Simulation summary

Crystal & Symmetry & System & expt. & Theory & Remark & Result \\
\hline
intermetallic NbVNi$_{6}$ & Pmm2, no. 25 & - & - & DFT-PBEsol & - & volume 11.3 Å³/atom \\
ZrTaSe2Te2 & P-3m1 & neutral Ta-on-Te antisite, 24-atom cell, from the pure elements & - & r2SCAN-L & doubtful: it includes the strain energy of another functional's geometry & defect formation energy 2.89 eV \\
Y4HfC4N & I4/m & - & - & GAM & - & volume 15.3 Å³/atom \\
Y$_{3}$Si$_{2}$ (yttrium silicide) & P4/mbm, no. 127 & point defect Al$_{\mathrm{Si}}$, 25% Al doping & - & DFT-r2SCAN & - & density of states within about 0.4 eV of the Fermi level 0.782 states/eV per atom \\
Mg$_{2}$SiO$_{4}$ (magnesium orthosilicate) & Cmc2$_{1}$, no. 36 & point defect Pd$_{\mathrm{Mg}}$ (4-fold site), on 1 of 12 sublattice sites & - & r2SCAN+rVV10 & doubtful: it includes the strain energy of another functional's geometry & substitution energy 6.05 eV \\
ScHf$_{3}$Te$_{8}$ (scandium hafnium telluride) & C2/m, no. 12 & neutral point defect Sc$_{\mathrm{Hf}}$ (site 1 of 2), 24-atom supercell, elemental reference states & - & PET-OMat-S (machine-learned potential) & doubtful: it includes the strain energy of another functional's geometry & defect formation energy -0.39 eV \\
kusachiite (copper bismuth oxide) & - & - & - & r2SCAN+D4 & not the ground state; doubtful: it includes the strain energy of another functional's geometry & energy of formation -1.20 eV/atom \\
ZrTi2Co3Cu6 & Fmmm & - & - & DFT-PBEsol & - & density of states within about 0.4 eV of the Fermi level 0.415 states/eV per atom; shear modulus (Hill average) 63.74 GPa; Young's modulus (Hill average) 171.1 GPa; highest zone-centre vibration of the computed cell 276.9 cm⁻¹; energy of mixing from ZrCoCu2 and TiCoCu2 in the I4/mmm structure 8.669 meV/atom; Poisson's ratio (Hill average) 0.342 \\
Ba$_{3}$ZrRu$_{2}$O$_{9}$ (barium zirconium ruthenium oxide) & P6$_{3}$/mmc, no. 194 & neutral point defect V$_{\mathrm{Ba}}$ (site 2 of 2), 30 atoms per supercell & - & DFT-r2SCAN & - & mean outward shift of the defect site's first shell of neighbours 0.027 Å; largest shift of a host atom 0.144 Å \\
intermetallic PtAg$_{5}$ & - & thin (10$\bar{1}$0)-oriented layer, ~13 Å thick ({11-20} of the parent hexagonal lattice), outermost Ag replaced by Hg & - & DFT-r2SCAN & - & calculated band gap 0.00 eV \\
Cd$_{4}$MnSe$_{4}$Te & I$\bar{4}$, no. 82 & neutral point defect Te$_{\mathrm{Se}}$, 30 atoms per supercell & - & DFT-PBEsol & - & net spin moment of the cell 15 μB; largest spin moment on one atom 4.205 μB \\
YZr5Zn6 & Immm & (001) surface, 21.2 Å film & - & DFT-r2SCAN & - & density of states within about 0.2 eV of the Fermi level 0.666 states/eV per atom \\
PbSnS$_{2}$ (lead tin sulfide) & C2/m, no. 12 & - & PbSnS2 (Pnma): optical gap 1.05 eV & DFT-PBEsol & doubtful: it relaxed to a cell whose proportions differ from the given one's by over 8% & calculated band gap 0.00 eV \\
PbCdSn$_{2}$Se$_{4}$ (lead cadmium tin selenide) & P$\bar{1}$, no. 2 & point defect In$_{\mathrm{Pb}}$, on 1 of 4 sublattice sites & - & DFT-r2SCAN & - & substitution energy 0.41 eV \\
intermetallic V$_{8}$Mo & I4/mmm, no. 139 & - & - & MACE-MPA-0 (machine-learned potential) & - & energy of formation -0.03 eV/atom \\
VNi$_{2}$Te$_{3}$ (vanadium nickel telluride) & P2$_{1}$/m, no. 11 & two-dimensional crystal, 1L & - & HSE06+D3(BJ) & - & work function 4.82 eV \\
D03-ordered triiron aluminide & - & point defect Pb$_{\mathrm{Al}}$, 12.5% Pb doping & - & PBEsol+DMFT & - & largest lasting moment of a d shell in the paramagnet 2.356 μB; largest instantaneous moment of a d shell 2.633 μB \\
SrSnS$_{2}$ (strontium tin sulfide) & P2$_{1}$/m, no. 11 & (0 0 1) surface, 11.8 Å thick film & - & DFT-PBEsol & - & ionization energy 2.88 eV \\
ilmenite-type zinc metastannate(10$\bar{1}$1) & R$\bar{3}$, no. 148 & 4.4 Å thick film & bulk ZnSnO3 (R-3): optical gap 3.7 eV (at an unstated temperature, by optical absorption) & DFT-PBEsol & - & calculated smallest direct gap 1.642 eV \\
W2B & I4/mcm & (101) surface, 9.0 Å film & - & AM05 & - & density of states within about 0.2 eV of the Fermi level 0.603 states/eV per atom \\
BiSb3Se8 & P1 & - & - & r2SCAN+D3(BJ) & - & calculated band gap 0.88 eV \\
intermetallic Ca$_{4}$Cu & Cc, no. 9 & point defect Zn$_{\mathrm{Cu}}$, on 1 of 6 sublattice sites & - & optB88-vdW & doubtful: it includes the strain energy of another functional's geometry & substitution energy -0.26 eV \\
HfTi3P2 & I4mm & neutral Hf vacancy, 30-atom cell, from the pure elements & - & DFT-r2SCAN & - & defect formation energy 3.66 eV \\
SrRu$_{2}$SiP & I4mm, no. 107 & - & - & optB86b-vdW & doubtful: it includes the strain energy of another functional's geometry & energy of formation -0.79 eV/atom \\
SnGe$_{4}$Si & P1, no. 1 & neutral point defect Ge$_{\mathrm{Si}}$ (next to 2 Ge and 2 Sn), 24-atom supercell, elemental reference states & - & DFT-PBEsol & - & defect formation energy -0.09 eV \\
intermetallic NiSn$_{3}$(0001) & P6$_{3}$/m, no. 176 & 4.0 Å thick film & - & DFT-r2SCAN & - & density of states within about 0.2 eV of the Fermi level 1.085 states/eV per atom \\
Ti2NbMo3 & C2 & Hf substituting for Mo (next to 6 Mo, 4 Nb and 4 Ti), 1 in 12 & - & DFT-HSE06 & - & density of states within about 0.4 eV of the Fermi level 0.745 states/eV per atom \\
B$_{7}$P$_{2}$As$_{3}$Sb$_{2}$ & R3m, no. 160 & point defect N$_{\mathrm{P}}$ (site 1 of 2), on 1 of 6 sublattice sites & - & GW (G₀W₀@r2SCAN) & - & calculated widest gap near the Fermi level 0.897 eV; calculated gap between filled and empty levels 0.897 eV \\
ordered WTe$_{0.75}$Se$_{2.25}$ & P1, no. 1 & - & - & DFT-HSE06 & doubtful: it includes the strain energy of another functional's geometry & energy of mixing from WTe3 and WSe3 in the Cmcm structure 7.600 meV/atom \\
A15 Mo$_{3}$Al & Pm$\bar{3}$n, no. 223 & point defect Mg$_{\mathrm{Al}}$, on 1 of 8 sublattice sites & - & DFT-HSE06 & - & substitution energy 2.05 eV \\
NaBe4As3 & P4/mmm & Hg substituting for Na, 1 in 8 & - & DFT-HSE06 & - & substitution energy 2.19 eV \\
BaCaSb (barium calcium antimonide) & P4/nmm, no. 129 & (0 0 1) surface, 17.6 Å thick film & - & HSE12s & - & density of states within about 0.2 eV of the Fermi level 1.581 states/eV per atom \\